Crystal; Symmetry; System; Theory; Result; expt.
ScZn2Ge; P4/mmm; -; HSE06; density of states within about 0.4 eV of the Fermi level 0.253 states/eV per atom; -
Ti3Cu4; I4/mmm; -; r2SCAN+rVV10; "density of states within about 0.4 eV of the Fermi level 0.473 states/eV per atom; spin polarisation near the Fermi level 3.67 %; largest spin moment on one atom 0.403 μB"; ordered moment = 0.17 μB (single crystal, for Ti, 5 K, single-crystal neutron diffraction)
MoNi14Ge; P4/mmm; neutral nickel vacancy (V_Ni) (site 2 of 5), 32-atom supercell; PBEsol; "density of states within about 0.4 eV of the Fermi level 1.327 states/eV per atom; spin polarisation near the Fermi level -30.15 %; net spin moment of the cell 7.606 μB; largest spin moment on one atom 0.586 μB"; -
Ga13C2; R-3m; -; TASK; density of states within about 0.4 eV of the Fermi level 0.277 states/eV per atom; -